DFT results

crystal	symmetry	method	remark	result	measured
CsFeO2	I-42d	r²SCAN+U	-	largest atom-resolved magnetic moment 3.67 μ_B; spontaneous magnetization 0.00 T; magnetic energy difference ΔE = E_other − EFM (lowest-energy other order) -344 meV per magnetic atom	CsFeO2 (Pbca): ordered moment 3.9 μB (for Fe, neutron powder diffraction)
GdNiCuZnGa2	Cmcm	r²SCAN+rVV10	the magnetic order is undecided	largest atom-resolved magnetic moment 7.10 μ_B; spontaneous magnetization 0.90 T; magnitude of the spin polarization at the Fermi level 1 %; magnetic energy difference ΔE = E_other − EFM (lowest-energy other order) 0.8 meV per magnetic atom	-
CrV3Se4	P2/m	r2SCAN	-	largest atom-resolved magnetic moment 3.48 μ_B; spontaneous magnetization 0.08 T; magnetic energy difference ΔE = E_other − EFM (lowest-energy other order) -175 meV per magnetic atom	-
Ba14Mn15GeO35	F23	r²SCAN+U	the magnetic order is undecided	largest atom-resolved magnetic moment 3.97 μ_B; spontaneous magnetization 0.14 T; magnetic energy difference ΔE = E_other − EFM (lowest-energy other order) -86 meV per magnetic atom	-